{"compound": "rhombohedral Zr3Ti4N7", "space_group": "R3m", "system": "ε_[0001] = -1.5%, uniaxial", "method": "MACE-MPA-0 (machine-learned potential)", "elastic strain energy [meV atom⁻¹]": 2.435, "axial stress under uniaxial loading (tensile positive) [GPa]": -4.834}
{"compound": "SnS2", "system": "sheet, on the lattice of WS2", "method": "PBE", "vacuum work function [eV]": 5.28}
{"compound": "monoclinic ordered Ga0.75Al0.25N", "space_group": "Pm", "system": "-3% equibiaxial strain in (001)", "method": "revTPSS", "harmonic average of the effective mass of holes over crystal directions [m0]": 0.520}
{"compound": "cubic TlCl (thallium(I) chloride)", "space_group": "Fm-3m", "system": "+2.25% [110]/[001] shear strain", "method": "PBE", "avg. NN distance r_NN [angstrom]": 3.261, "minimum distance from Cl to its nearest neighbors [angstrom]": 3.261, "longest Cl bond length in the first coordination shell [angstrom]": 3.261}
{"compound": "Cu2AlSe2", "space_group": "I4/mmm", "system": "on the lattice of Cu2TlSe2", "method": "PBEsol", "calculated bandgap [eV]": 0.00}
{"compound": "tetragonal HfSnO4", "space_group": "P4/mmm", "system": "lattice fixed to that of HfTiO4", "method": "PBEsol", "harmonic average of the effective mass of holes over crystal directions [m0]": 0.858}
{"compound": "wurtzite indium phosphide", "space_group": "P63mc", "system": "ε_[0001] = -1%, uniaxial", "method": "GFN1-xTB (tight binding)", "V/N [Å³ per atom]": 26.6, "lab value": "unstrained InP (F-43m): volume 25.03 Å³/atom (diffraction)"}
{"compound": "orthorhombic ordered In0.4Ga0.4Al0.2N", "space_group": "C2221", "method": "PBE", "cell length a [angstrom]": 4.701, "cell length b [angstrom]": 23.74, "lattice parameter c [angstrom]": 4.701, "D_calc [g/cm³]": 5.902, "avg. NN distance r_NN [angstrom]": 2.006, "minimum distance from N to its nearest neighbors [angstrom]": 1.921}
{"compound": "cubic ReNi2Si", "space_group": "Fm-3m", "system": "lattice fixed to that of MnNi2Si", "method": "optB86b-vdW", "remark": "doubtful", "net spin moment [μ_B/atom]": 0.00}
{"compound": "orthorhombic TeMoO6", "space_group": "Pmm2", "method": "PBEsol", "remark": "doubtful", "DOS within ~0.2 eV of E_F [states/eV per atom]": 0.081}
{"compound": "monoclinic IrPtSi2", "space_group": "P21/m", "system": "-2.4% equibiaxial strain in (001)", "method": "PET-OMat-S (machine-learned potential)", "elastic strain energy [meV atom⁻¹]": 19.56, "mean in-plane stress σ_∥ (positive = tensile) [GPa]": -8.980}
{"compound": "trigonal Mg3SSe2", "space_group": "P-3m1", "method": "LDA", "V/N [Å³ per atom]": 19.2}
{"compound": "GeSnC2", "space_group": "P-6m2", "method": "rVV10", "V/N [Å³ per atom]": 18.3}
{"compound": "trigonal ordered In0.5Ga0.5N", "space_group": "P3m1", "system": "+3.6% [0001]/[1-100] shear strain", "method": "r2SCAN", "harmonic average of the effective mass of holes over crystal directions [m0]": 0.239, "elastic strain energy [meV atom⁻¹]": 3.458, "τ [GPa]": 2.258}
{"compound": "orthorhombic ordered IrGe0.5Si0.5", "space_group": "Pmn21", "system": "ε_[100] = -1%, uniaxial", "method": "PET-OMAD-S (machine-learned potential)", "V/N [Å³ per atom]": 14.7}
{"compound": "cubic Ta (tantalum)", "space_group": "Im-3m", "system": "+1.5% equibiaxial strain in (110)", "method": "TPSS", "DOS within ~0.2 eV of E_F [states/eV per atom]": 1.369, "average electron speed at the Fermi level [10⁵ m/s]": 5.820, "mean in-plane stress σ_∥ (positive = tensile) [GPa]": 4.155}